Calculated properties

rVV10 gives Se8 Sn3 Zr1 in P$\bar{3}$m1 (remark: doubtful: the gap is so narrow that the bands may be inverted) a hole mass (harmonic mean over directions) of 0.453 m_e.
r2SCAN+D4+SOC predicts that a two-dimensional structure of In1 Se1 (remark: without LO-TO splitting) has a top optical phonon of 229 cm⁻¹.
PBE+D3(BJ) gives Ca1 Sb1 Se3 in R$\bar{3}$ a hole mass (harmonic mean over directions) of 1.121 m_e.
DFT (PBE) gives rock-salt TiN in Fm$\bar{3}$m (+1% biaxial strain in the (110) plane) a density of states within about 0.2 eV of the Fermi level of 0.436 states/eV per atom, a mean Fermi velocity of 6.860 10⁵ m/s, an energy relative to the unstrained cell of 3.251 meV/atom and a mean in-plane stress, positive in tension of 5.574 GPa.
DFT (PBE) gives Hf1 Mo1 O5 in Pm (+3% biaxial strain in the (001) plane) a hole mass (harmonic mean over directions) of 2.311 m_e, an energy relative to the unstrained cell of 17.30 meV/atom and a mean in-plane stress, positive in tension of 6.368 GPa.
DFT (PBEsol) gives MnCoPtCu in Pmmm (remark: doubtful) a density of states within about 0.2 eV of the Fermi level of 1.147 states/eV per atom, a mean Fermi velocity of 2.548 10⁵ m/s and a spin polarisation near the Fermi level of -2.36 %.
MACE-MPA-0 (machine-learned potential) gives Hf2 P1 in P$\bar{6}$2m (-3% biaxial strain in the (0001) plane) an energy relative to the unstrained cell of 30.08 meV/atom and a mean in-plane stress, positive in tension of -9.474 GPa.
DFT (PBE) predicts that C2 Nb3 V1 in P3m1 (+1.5% shear strain between [1-100] and [11-20]) has an energy relative to the unstrained cell of 1.266 meV/atom and a shear stress of 1.955 GPa.
CHGNet 0.3.0 (machine-learned potential) gives Ge1 N2 O1 Si1 in Cm (-0.75% biaxial strain in the (001) plane) a volume of 12.9 Å³ per atom.
Experiment gives Co (Fm-3m) a saturation moment per atom of 1.7 μB (fcc, bulk phase value). DFT (PBEsol) predicts that face-centered cubic Co has a net moment of 1.61 μB per atom.
DFT (PBEsol) gives Fe4 La1 P12 in Im$\bar{3}$ (+2.25% biaxial strain in the (001) plane, other dimensions held) an energy relative to the unstrained cell of 17.80 meV/atom and a mean in-plane stress, positive in tension of 8.737 GPa.
PET-OMAD-S (machine-learned potential) predicts that Rb1 Sb2 in Fd$\bar{3}$m has a volume of 31.7 Å³ per atom.
DFT (PBE) predicts that Co2 Sc2 Si3 V1 in Cmcm has a calculated gap between filled and empty bands at the mesh's k-points, which can be wider than the band gap (0 if under 0.1 eV) of 0.00 eV.
hybrid DFT (HSE06) gives Bi1 O6 Pb2 Ta1 in Amm2 a calculated smallest direct gap of 2.830 eV.
DFT (PBE) predicts that NaBiZr2O6 in Amm2 has a hole mass (harmonic mean over directions) of 1.889 m_e.
DFT (PBEsol) predicts that C1 Cr1 N1 Nb1 in R3m (remark: doubtful: it includes the strain energy of another functional's geometry) has an energy of formation of -0.57 eV per atom.
DFT (PBE) gives Co1 Ir1 in R$\bar{3}$m (-1.6% biaxial strain in the (11-20) plane) a density of states within about 0.4 eV of the Fermi level of 1.246 states/eV per atom and a largest spin moment on one atom of 1.426 μB.
r2SCAN+D3(BJ) gives Bi1 In1 in P4/nmm (+2.4% uniaxial strain along [001], other dimensions held) (remark: doubtful) a mean Fermi velocity of 6.732 10⁵ m/s.
PET-OMAD-S (machine-learned potential) predicts that S1 Sn5 Te4 in I4/mmm has a volume of 29.5 Å³ per atom.
PBE+D3 predicts that Mg1 Te1 in Fm$\bar{3}$m (at 3 GPa) has an enthalpy relative to the wurtzite structure of -117.5 meV/atom.
DFT (PBE) gives Hf1 N3 V1 Zr1 in P$\bar{3}$m1 (P-3m1 order with 33% unlike pairs) (remark: doubtful) an energy relative to the P3m1 order of 0.772 meV/atom.
DFT (PBEsol) predicts that Mn2 S1 Se1 in P3m1 (remark: doubtful) has a density of states within about 0.2 eV of the Fermi level of 0.378 states/eV per atom and a spin polarisation near the Fermi level of -38.65 %.
In experiments on unstrained O5 Ta2 (Amm2), the band gap is 4.0 eV (powder, diffuse reflectance). HSE06@PBE gives O5 Ta2 in Cmmm (-3.6% biaxial strain in the (001) plane) a calculated smallest direct gap of 4.432 eV.
DFT (r2SCAN) predicts that As3 Ga2 In3 P2 in R3m has an energy of formation of -0.38 eV per atom.